Computed values

We ran DFT-PBEsol on Nb5Te4 (space group I4/m, #87) and found that its volume is 21.3 Å3/atom. Measurements on it find a volume of 21.63 Å³/atom (diffraction). When Sn4GeTe4Se (space group R3m, #160) is calculated with DFT-r2SCAN, the volume is 30.9 Å3/atom. When H-phase AlTi2C is calculated with DFT-r2SCAN, the volume is 13.8 Å3/atom. When CdAg2SiTe3Se (space group Cm, #8) is calculated with DFT-r2SCAN, the volume is 30.0 Å3/atom. When NiWP (space group P-62m, #189) is calculated with OFR2, the volume is 12.1 Å3/atom. We ran DFT-r2SCAN on NiGe2 (space group I4/mcm, #140) and found that its volume is 14.3 Å3/atom. When Ga3Cu3Te4Se2 (space group C2, #5) is calculated with r2SCAN+rVV10, the volume is 25.1 Å3/atom. When Al16Sr7GeSi16O64 (space group P1, #1) is calculated with DFT-r2SCAN, the volume is 13.6 Å3/atom. We ran r2SCAN+rVV10 on AlTeBr (space group Pnma, #62) and found that its volume is 32.5 Å3/atom. We ran DFT-r2SCAN on Eu2H5 (space group I41/amd, #141) and found that its volume is 11.6 Å3/atom. We ran DFT-r2SCAN on Al2Fe3Ge (space group P-3m1, #164) and found that its volume is 12.2 Å3/atom. When Cr8Hf7MoF48 (space group I4/mmm) is calculated with PBE0, the volume is 17.4 Å3/atom. We ran DFT-r2SCAN on In3CuZr5 (space group P-62m, #189) (spin-unpolarized) and found that its volume is 21.4 Å3/atom. When Fe5Ni4 (space group I4/mmm) is calculated with DFT-r2SCAN, the volume is 11.3 Å3/atom. When Sc4Nb3Sb(PO4)8(SO4)4 (space group P1) is calculated with r2SCANh, the volume is 14.3 Å3/atom. When La2Al17 (space group R-3m) is calculated with r2SCAN+rVV10, the volume is 18.3 Å3/atom. We ran DFT-r2SCAN on SrMg3SiN4 (space group I41/a) and found that its volume is 12.5 Å3/atom. As measured, it has a volume of 12.40 Å³/atom (293 K, diffraction). When PtS2 (space group R-3m) is calculated with HSE06+D3, the volume is 18.7 Å3/atom. Measurements on PtS2 (P-3m1) find a volume of 18.26 Å³/atom (diffraction). We ran r2SCAN+rVV10 on In3ScS6 (space group I41/amd, #141) and found that its volume is 23.4 Å3/atom. We ran DFT-r2SCAN on AlCaF5 (space group P21/c, #14) and found that its volume is 12.9 Å3/atom. In experiments on AlCaF5 (C2/c), the volume is 13.09 Å³/atom (diffraction). When WAl7Ag8O16 (space group P-3m1, #164) is calculated with DFT-r2SCAN, the volume is 11.4 Å3/atom. When NbNi3 (space group Pmmn) is calculated with DFT-r2SCAN, the volume is 12.1 Å3/atom. Experiment gives it a volume of 12.32 Å³/atom (diffraction). We ran DFT-r2SCAN on cubic V2HfO7 (space group Pa-3, #205) and found that its volume is 17.5 Å3/atom. As measured, it has a volume of 16.77 Å³/atom (diffraction). When Sn5Te6 (space group R-3m, #166) is calculated with r2SCAN+rVV10, the volume is 32.0 Å3/atom.